Within MACE-MPA-0 (machine-learned potential), quartz-type germania is found to have a K$_0$ of 41 GPa. Experiment gives it a bulk modulus of 39.2 GPa (single crystal, high-pressure single-crystal X-ray diffraction).

Pd$_3$Cu [Cmmm] was studied in WC, where its average DOS within approximately ±0.2 eV of the Fermi level equals 1.102 states/eV per atom.